Calculated properties

We ran PBEsol on MnInAl (P42/mmc) (remark: not the ground state) and found that its elastic tensor component C13 is 43.82 GPa, its elastic tensor component C33 is 257.1 GPa, its elastic tensor component C44 is 53.52 GPa, its highest spin moment of any atom is 1.839 μ_B, its Poisson's ratio (Hill) is 0.236 and its polycrystalline P-wave velocity is 5.285 km/s.
When Cd₄Sn₂SeTe₅ (#156) is calculated with PBEsol, the B0 is 55 GPa.
When La2AsTe (P4/mmm) is calculated with N12, the elastic tensor component C13 is 14.62 GPa, the elastic tensor component C33 is 157.4 GPa, the elastic tensor component C44 is 18.47 GPa, the Poisson's ratio (Hill) is 0.274, the polycrystalline P-wave velocity is 4.039 km/s and the polycrystalline shear wave velocity is 2.255 km/s.
When PtIrW₂ (#139) is calculated with PBEsol, the polycrystalline P-wave velocity is 5.370 km/s, the polycrystalline shear wave velocity is 3.047 km/s and the θD from elastic constants is 410.1 K.
We ran HSE06 on Al₃Ga₄PAs₆ (#160) (at the lattice parameters of In₄Al₃PAs₆) and found that its calculated band gap is 0.9 eV.
We ran HSE06 on GaZnCuTi (#47) (remark: doubtful: it includes the strain energy of another functional's geometry) and found that its E_form is -0.2 eV per atom.
When Al₃Ge (#221) is calculated with PBEsol+D3(BJ), the B0 is 85 GPa.
We ran B3LYP on CoKO₂ (#129) ((001) plane strained biaxially by +2%) (remark: not the ground state; without LO-TO splitting) and found that its highest-frequency Γ mode without LO–TO splitting is 785 cm-1.
When W₅Ta (#65) is calculated with SevenNet-l3i5 (machine-learned potential), the average volume per atom is 16 Å3/atom.
When L21 Co₂TiGe ((110) plane strained biaxially by -1%) is calculated with PBEsol, the average volume per atom is 12 Å3/atom.
When Fe₇Mn (#225) is calculated with MACE-MPA-0 (machine-learned potential), the E_form is 0.1 eV per atom.
We ran r²SCAN+rVV10 on PdNiTcSe₆ (#149) and found that its total magnetic moment per atom is 0.3 μB/atom.
We ran HSE06 on Cs₂TeCl₄I₂ (#139) and found that its calculated band gap is 2.3 eV.
We ran PBEsol on NiV₄ (#12) ((001) plane strained biaxially by -3%) and found that its DOS near EF (about ±0.2 eV) is 1.269 states/eV per atom, its ΔE vs. the undeformed cell is 17.67 meV/atom and its mean in-plane stress (negative in compression) is -6.346 GPa.
We ran vdW-DF2 on In4AsPSb2 (I-4) and found that its E_form is -0.2 eV per atom.
When InSbTe₃ (#36) is calculated with r²SCAN+D3(BJ), the lowest optical phonon frequency at Γ (imaginary shown as negative) is 33.49 cm-1.
We ran PBEsol on GaCuNa₂F₆ (#12) and found that its B0 is 35 GPa.
We ran GFN1-xTB (tight binding) on C₃Si₂ (#141) and found that its lowest optical phonon frequency at Γ (imaginary shown as negative) is 55.13 cm-1.
We ran PBEsol on Pb₃Si₅ (#121) and found that its E_form is 0.4 eV per atom.
When Hg₂Mg₂S₃Se (#160) (at the lattice parameters of Mg₂Cd₂S₃Se) is calculated with HSE06, the ⟨dNN⟩ is 2.502 Å and the average distance from the Hg site to its 4 nearest neighbors is 2.577 Å.
When ZrPtO4 (I41md) (on the lattice of TiPtO4) is calculated with SevenNet-l3i5 (machine-learned potential) (remark: without LO-TO splitting), the highest-frequency Γ mode without LO–TO splitting is 874 cm-1.
When Hf4SnS6Se4 (P3m1) is calculated with r²SCAN+D3(BJ), the E_form is -1.5 eV per atom.
We ran SevenNet-0 (machine-learned potential) on full-Heusler AlFeCo₂ (remark: without LO-TO splitting) and found that its highest-frequency Γ mode without LO–TO splitting is 312 cm-1.
We ran evGW0@r²SCAN on AlLiSe₂ (#122) and found that its calculated band gap is 4.6 eV. In the lab, AlLiSe2 (Pna21) shows a band gap of 3.6 eV (powder, optical band gap).